Calculated properties

Within HSE, tetragonal cuprous aluminum tetrabromide (CuAlBr₄) in I4̄, #82 is found to have a calculated bandgap of 4.18 eV. As measured, CuAlBr4 (P-42c) has an optical gap of 4.39 eV (powder, diffuse reflectance onset).

Within PBEsol+DMFT, tetragonal ZrTaNbN (zirconium tantalum niobium nitride) in P4mm, #99 (1 + 1 superlattice) is found to have a calculated bandgap of 0.00 eV.

rhombohedral ordered Y₂CSe₀.₅S₀.₅ in R3m, #160 (2 + 2 superlattice) was studied in HSE, where its calculated bandgap equals 0.98 eV.

Within SevenNet-0 (machine-learned potential), trigonal bismuth trioxide (Bi₂O₃) in P3̄m1, #164 is found to have a G_VRH of 23.10 GPa, a VRH-averaged elastic modulus E of 64.79 GPa, a C11 of 156.4 GPa, a C12 of 105.7 GPa, a C13 of 86.60 GPa and a C33 of 135.6 GPa. When Bi2O3 (β (tetragonal)) is measured, the Young's modulus is 90 GPa (490 nm film on fused quartz, (021) oriented, nanoindentation).